vdW-DF3-opt2 run on trigonal In2AlP3 (P-3m1, No. 164), -2% biaxial strain in the (0001) plane finished: cell volume per atom = 19 Å³/atom
r2SCAN-L run on Hf5Ni3 (P4/mmm) finished: cell volume per atom = 17 Å³/atom
LDA run on trigonal InAl3P3Bi (P3m1, No. 156) finished: cell volume per atom = 24 Å³/atom
PET-MAD-S 1.6 (machine-learned potential) run on orthorhombic Cd2Pb2S3Se (Pmm2, No. 25) finished: cell volume per atom = 31 Å³/atom
r2SCAN+D3(BJ)-ATM run on cubic Pd7Al (Fm-3m, No. 225) finished: cell volume per atom = 15 Å³/atom
PBEsol run on TaNb3 (P2/m) finished: cell volume per atom = 18 Å³/atom
TM run on AlB2-type hafnium diboride (P6/mmm, No. 191), +1.5% uniaxial strain along [11-20] finished: cell volume per atom = 10 Å³/atom; vs experiment: unstrained HfB2 (P6/mmm): volume 9.90 Å³/atom (diffraction)
HSE12s run on orthorhombic BaMgAu2Sn (F222, No. 22) finished: cell volume per atom = 26 Å³/atom
PET-OMat-S (machine-learned potential) run on aluminum arsenide, +0.75% biaxial strain in the (110) plane finished: cell volume per atom = 24 Å³/atom; vs experiment: unstrained AlAs (F-43m): volume 22.67 Å³/atom (diffraction)
PBEsol run on tetragonal IrIn6 (P4/mmm, No. 123), -2% biaxial strain in the (001) plane finished: cell volume per atom = 23 Å³/atom
MACE-MPA-0 (machine-learned potential) run on monoclinic Zr2NbTiSi4 (Pm, No. 6) finished: cell volume per atom = 16 Å³/atom
r2SCAN+rVV10 run on orthorhombic ZnBiI (Cmcm, No. 63) finished: cell volume per atom = 36 Å³/atom
BEEF-vdW run on trigonal Sc3HfSn2N2 (P3m1, No. 156) finished: cell volume per atom = 17 Å³/atom
r2SCAN run on cubic Nb6RhGa (Pm-3, No. 200) finished: cell volume per atom = 17 Å³/atom
r2SCAN+SOC run on tetragonal ScZrSi2Bi2 (P4mm, No. 99) finished: cell volume per atom = 22 Å³/atom
WC run on tetragonal MgCd2S2Se (I-4m2, No. 119) finished: cell volume per atom = 25 Å³/atom
HSE06 run on tetragonal titanium orthosilicate (I-4, No. 82) finished: cell volume per atom = 20 Å³/atom
PBEsol run on tetragonal Cr2Mn3Al (P4/mmm, No. 123), +3% biaxial strain in the (001) plane finished: cell volume per atom = 12 Å³/atom
r2SCAN run on BeHgCdTe3 (Imm2) finished: cell volume per atom = 31 Å³/atom
PBEsol run on tetragonal silica (I-42d, No. 122) finished: cell volume per atom = 15 Å³/atom; vs experiment: SiO2 (P3221): volume 12.55 Å³/atom (diffraction)
r2SCAN+rVV10 run on tetragonal SrCr2C2 (I4/mmm, No. 139), -0.5% biaxial strain in the (001) plane finished: cell volume per atom = 14 Å³/atom
r2SCAN run on tetragonal B3N2P (I-4m2, No. 119), at 6 GPa finished: cell volume per atom = 8 Å³/atom
rVV10 run on trigonal HfPtS4 (P-3m1, No. 164), +2% biaxial strain in the (0001) plane finished: cell volume per atom = 22 Å³/atom
MACE-MPA-0+D3(BJ) (machine-learned potential) run on 27R-SiC (R3m) finished: cell volume per atom = 10 Å³/atom; vs experiment: volume 10.34 Å³/atom (27-layer polytype, diffraction)
PBEsol run on hexagonal close-packed iridium finished: cell volume per atom = 14 Å³/atom; vs experiment: Ir (Fm-3m): volume 14.15 Å³/atom (diffraction)
SevenNet-0 (machine-learned potential) run on tetragonal ordered PbS0.8Te0.2 (I-4m2, No. 119) finished: cell volume per atom = 38 Å³/atom
PET-OMat-S (machine-learned potential) run on tetragonal Ti2Co (I4/mmm, No. 139), at 4 GPa finished: cell volume per atom = 14 Å³/atom; vs experiment: Ti2Co (Fd-3m) at ambient pressure: volume 12.70 Å³/atom (diffraction)
r2SCAN run on Ge6MoWCo4 (I4/mmm) finished: cell volume per atom = 13 Å³/atom
PET-MAD-S 1.6 (machine-learned potential) run on cubic zinc peroxide finished: cell volume per atom = 10 Å³/atom
PBEsol run on hexagonal dinickel germanide (P63/mmc, No. 194), +1% biaxial strain in the (11-20) plane finished: cell volume per atom = 12 Å³/atom
r2SCAN+SOC run on VW2 (I4/mmm) finished: cell volume per atom = 15 Å³/atom
vdW-DF3-opt2 run on orthorhombic BaCaMgTe3 (Cmcm, No. 63), -3% biaxial strain in the (100) plane finished: cell volume per atom = 32 Å³/atom